Computed values

With PW91, we obtain for Li₁₈Si₃Ge₅ [P3m1] a volume per atom of 16 Å³ per atom.

Experiment gives Al2Cu (I4/mcm) a volume of 14.96 Å³/atom (diffraction). With DFT (PBEsol), we obtain for θ-Al2Cu [I4/mcm] a volume per atom of 14 Å³ per atom.

Calculations on ScRuP [P-62m] with DFT (PBE) yield a volume per atom of 15 Å³ per atom.

With DFT-LDA, we obtain for GeSi₂N₄ [P2₁/m] a volume per atom of 11 Å³ per atom.

When NiSi2 (Fm-3m) is measured, the volume is 13.17 Å³/atom (diffraction). With DFT (PBEsol), we obtain for NiSi2 [Fm-3m] a volume per atom of 13 Å³ per atom.

Calculations on BiYO₂Te [I4mm] with MACE-MPA-0 (machine-learned potential) yield a volume per atom of 20 Å³ per atom.

With r2SCAN+D4+SOC, we obtain for Zn6P3BrCl2 [P31m] a volume per atom of 23 Å³ per atom.

Calculations on SnCSi₆ [Pm] with DFT (PBE) yield a volume per atom of 19 Å³ per atom.

With DFT (PBEsol), we obtain for GeSiO₄ [Pmn2₁] a volume per atom of 9 Å³ per atom.

Calculations on Ag₂InSn [P2₁/m] with PET-OMat-S (machine-learned potential) (remark: doubtful: it relaxed to a cell whose proportions differ from the given one's by over 8%) yield a volume per atom of 22 Å³ per atom.

With PET-OMat-S+D3(BJ) (machine-learned potential), we obtain for HfZr₃Si₄S₄ [I4mm] a volume per atom of 16 Å³ per atom.

Calculations on HfZrCl8 [P2] with optB88-vdW yield a volume per atom of 27 Å³ per atom.

Measurements on TaC (Fm-3m) find a volume of 11.04 Å³/atom (diffraction). Calculations on B1 TaC with MACE-MPA-0 (machine-learned potential) yield a volume per atom of 11 Å³ per atom.

Calculations on BiSbSe₃ [R3m] with PET-OMat-S+D3(BJ) (machine-learned potential) yield a volume per atom of 27 Å³ per atom.

Calculations on PbCdSSe [R3m] with SevenNet-0 (machine-learned potential) yield a volume per atom of 26 Å³ per atom.

Calculations on Co₃Cu₂ [C2/m] with DFT (PBEsol) yield a volume per atom of 11 Å³ per atom.